Calculated properties

K2Cu2TiS4 (P4_2/mcm) was studied in r2SCAN, where its volume per atom equals 21.9 A^3/atom. Within r2SCAN, HfTiInN (P-3m1) is found to have a volume per atom of 15.6 A^3/atom. barium indium oxide (C2/m) was studied in r2SCAN, where its volume per atom equals 17.2 A^3/atom. When Ba2In2O5 (Ima2) is measured, the volume is 16.97 Å³/atom (diffraction). Cs2CaCu3F12 (R-3m) was studied in r2SCAN, where its volume per atom equals 15.7 A^3/atom. CaAuGaAl2 (I4mm) was studied in r2SCAN, where its volume per atom equals 19.7 A^3/atom. CoMn2N2 (I4/mmm) was studied in r2SCAN, where its volume per atom equals 10.0 A^3/atom. Fe4CoB2P (I4/mcm) was studied in r2SCAN, where its volume per atom equals 9.5 A^3/atom. Within r2SCAN+U, Cs3Mn2Cl2F5 (I4/mmm) is found to have a volume per atom of 21.5 A^3/atom. Within r2SCAN+rVV10, Cu2VSe4 (P-42m) is found to have a volume per atom of 23.0 A^3/atom. CsTlNpSe3 (P21/m) was studied in r2SCAN+rVV10, where its volume per atom equals 33.0 A^3/atom. SrP5 (Pnma) was studied in r2SCAN, where its volume per atom equals 21.6 A^3/atom. Within r2SCAN, IrPtZn2 (P4/mmm) is found to have a volume per atom of 13.8 A^3/atom. Sr7LaFe8O24 (Pm-3m) was studied in r2SCAN+U, where its volume per atom equals 11.5 A^3/atom. Y6AgZn5 (Cmmm) was studied in r2SCAN, where its volume per atom equals 22.9 A^3/atom. Within r2SCAN+rVV10, GaSBr (Pmn2_1) is found to have a volume per atom of 25.3 A^3/atom. CaCd3(CO3)4 (R32) was studied in r2SCAN, where its volume per atom equals 12.0 A^3/atom.